Simulation summary

OFR2 gives cubic Cu3Ag in Pm-3m, cubic (on the lattice of Pt3Ag) an average DOS within approximately ±0.2 eV of the Fermi level of 0.371 states/eV per atom and an average band velocity magnitude at EF of 8.939 10⁵ m/s.
r2SCAN predicts that orthorhombic TaIr2 in Cmmm, orthorhombic (-4.5% uniaxial strain along [100], other dimensions held) has an average DOS within approximately ±0.2 eV of the Fermi level of 0.441 states/eV per atom, a strain energy per atom of 52.25 meV per atom and a stress along the uniaxial loading direction (positive for tension) of -24.99 GPa.
PBEsol predicts that Ba2AgPd3Al4 in P-4m2 has an average DOS within approximately ±0.2 eV of the Fermi level of 0.650 states/eV per atom.
LDA predicts that monoclinic Au2Te2Se in C2/m, monoclinic (remark: doubtful: the cells may differ in a second way, such as a distortion that only some of them made, so their differences needn't come from the stated change) has an average DOS within approximately ±0.2 eV of the Fermi level of 0.501 states/eV per atom.
AM05 predicts that hexagonal YNi2Ga in P63/mmc, hexagonal (-4.5% biaxial strain in the (0001) plane) has an average DOS within approximately ±0.2 eV of the Fermi level of 0.616 states/eV per atom.
AM05 gives monoclinic V2TaC2 in C2/c, monoclinic (on the lattice of Zr2TaC2) an average DOS within approximately ±0.2 eV of the Fermi level of 0.758 states/eV per atom, a spin polarization around the Fermi energy of 23.90 % and a max. atomic spin moment ms of 0.749 μB.
PBEsol gives NiPt in Pmma (at 6 GPa) an average DOS within approximately ±0.2 eV of the Fermi level of 1.620 states/eV per atom, an average band velocity magnitude at EF of 2.378 10⁵ m/s, a spin polarization around the Fermi energy of -46.47 % and a max. atomic spin moment ms of 0.643 μB. Measurements on Ni0.5Pt0.5 (alloy, Fm-3m) at ambient pressure find an ordered moment of 0.28 μB (for Ni, magnetic diffuse neutron scattering).
r2SCAN predicts that FeSi2 in Fm-3m (+3% shear strain between [110] and [001]) has an average DOS within approximately ±0.2 eV of the Fermi level of 0.835 states/eV per atom, an average band velocity magnitude at EF of 4.217 10⁵ m/s, a strain energy per atom of 1.694 meV per atom and a shear stress of 1.414 GPa.
PBEsol gives monoclinic Sr2Au2InGa5 in C2, monoclinic an average DOS within approximately ±0.2 eV of the Fermi level of 0.374 states/eV per atom, a polycrystalline shear modulus in the Voigt-Reuss-Hill approximation of 29.45 GPa, a VRH Young's modulus of 77.03 GPa, a Poisson's ratio from the Hill-averaged bulk and shear moduli of 0.308, a polycrystalline longitudinal sound velocity of 3.643 km s⁻¹ and a shear sound speed (polycrystalline) of 1.920 km s⁻¹.
HSE06 gives trigonal Cr6N in P-31m, trigonal an average DOS within approximately ±0.2 eV of the Fermi level of 0.601 states/eV per atom.
PBEsol gives Sr2Pd4ZnGe3 in P-4m2 an average DOS within approximately ±0.2 eV of the Fermi level of 0.508 states/eV per atom.
v2-sregTM gives orthorhombic TiNbMo5 in Fmm2, orthorhombic (+1% uniaxial strain along [010]) an average DOS within approximately ±0.2 eV of the Fermi level of 0.834 states/eV per atom.